hexagonal boron nitride ([11-20] axis strained uniaxially by +1%) was studied in HSE06, where its computed smallest direct gap equals 5.901 eV. As measured, BN (hexagonal (layered), P63/mmc) has a smallest direct gap of 6.42 eV (film, 300 K, photocurrent excitation spectroscopy).
calcium disulfide (space group I4/mcm, no. 140) (constrained to the BaS2 lattice) was studied in DD-PBE0, where its computed smallest direct gap equals 3.014 eV.
Within DSH, BaPb3S4 (space group Cmmm) (-1.6% uniaxial strain along [010]) is found to have a computed smallest direct gap of 1.358 eV.
BaAl2Te4 (space group I422) was studied in B1WC, where its computed smallest direct gap equals 2.592 eV.
Within LDA, Ag2SiS3 (space group C2/c) is found to have a computed smallest direct gap of 0.846 eV.
AlGa3P4 (space group P-4m2, no. 115) was studied in r²SCAN, where its computed smallest direct gap equals 1.915 eV.
Within r²SCAN, Ge2O7ScY (space group C2, no. 5) is found to have a computed smallest direct gap of 4.818 eV.
MgY2GeO6 (space group R-3) was studied in GW (G₀W₀@r2SCAN), where its computed smallest direct gap equals 7.316 eV.
Within HSE06, InRbS2 (space group R-3m, no. 166) is found to have a computed smallest direct gap of 3.005 eV and a hole mass (harmonic mean over directions) of 0.675 m_e.
Within ωB97X, AuInS2 (space group R-3m, no. 166) ([0001] axis strained uniaxially by +2%) is found to have a computed smallest direct gap of 6.338 eV.
Within PBEsol, BrCl3Se2Sr4 (space group Cm, no. 8) (constrained to the Sr4Te2BrCl3 lattice) is found to have a computed smallest direct gap of 3.211 eV.
BiBr3Sr3 (space group Pm-3m, no. 221) was studied in HSE06, where its computed smallest direct gap equals 2.229 eV.
Within WC, BaBrS (space group Immm, no. 71) is found to have a computed smallest direct gap of 2.284 eV.
BeCd3S3Te (space group R3m, no. 160) was studied in HSE06, where its computed smallest direct gap equals 2.049 eV.
Within HSE06, CsHSe (space group R3m, no. 160) is found to have a computed smallest direct gap of 3.758 eV.
Al5P2Sb3 (space group I-4m2, no. 119) was studied in optB86b-vdW, where its computed smallest direct gap equals 0.719 eV.
tetragonal silver cadmium iodide (space group I-42m, no. 121) (under biaxial strain of -1.2% in the (100) plane) was studied in vdW-DF-cx, where its computed smallest direct gap equals 1.655 eV.
AlB2N2P (space group I-4m2, no. 119) (5 GPa) was studied in DD-r2SCANH, where its computed smallest direct gap equals 2.459 eV.
BeCN2 (space group I-4m2, no. 119) was studied in PBEsol, where its computed smallest direct gap equals 3.972 eV.
Within HSE06+D3, ZrS2 (space group P63mc) (-3% biaxial strain in the (0001) plane) is found to have a computed smallest direct gap of 2.503 eV, an energy relative to the unstrained cell of 22.94 meV/atom and a mean in-plane stress, positive in tension of -5.367 GPa.
lutetium arsenate (space group I4_1/a, no. 88) (constrained to the LuVO4 lattice) was studied in HSE06, where its computed smallest direct gap equals 5.787 eV.
AgCuFr2S4Ti (space group C222, no. 21) ([010] axis strained uniaxially by +2%) was studied in PBEsol, where its computed smallest direct gap equals 1.911 eV.
Within M06-SX, GaIn4N5 (space group Imm2, no. 44) is found to have a computed smallest direct gap of 0.977 eV. When Ga0.2In0.8N (alloy, P63mc) is measured, the band gap is 0.98 eV (film, 10 K, photoluminescence).
CaS2Sr (space group R-3m, no. 166) was studied in SOGGA11-X, where its computed smallest direct gap equals 6.034 eV.
Na2MgZrSe4 (space group P2/m) was studied in HSE06, where its computed smallest direct gap equals 1.505 eV.
Mg3NBi (space group Pm-3m) (at 15 GPa) was studied in HSE06, where its computed smallest direct gap equals 1.622 eV.
AlCl6Cs2Na (space group Fm-3m, no. 225) was studied in M08-SO, where its computed smallest direct gap equals 8.106 eV.
Mg2Al2S2Se3 (space group P-3m1) (-1.5% uniaxial strain along [1-100]) was studied in LDA, where its computed smallest direct gap equals 1.331 eV.
Within HSE03, scheelite-type yttrium orthovanadate is found to have a computed smallest direct gap of 4.052 eV. When YVO4 (I41/amd) is measured, the band gap is 3.7 eV (phosphor host, Eu activated).
Within DD-RSH-CAM, AlB2N3 (space group P63mc) (-1% biaxial strain in the (0001) plane) is found to have a computed smallest direct gap of 7.358 eV.
Within r²SCAN, Ruddlesden–Popper Sr3Ti2O7 (space group I4/mmm) (+0.8% biaxial strain in the (001) plane) is found to have a computed smallest direct gap of 2.591 eV.
AgAl2NaS4 (space group I-4, no. 82) (under biaxial strain of +1% in the (001) plane) was studied in N12, where its computed smallest direct gap equals 2.971 eV.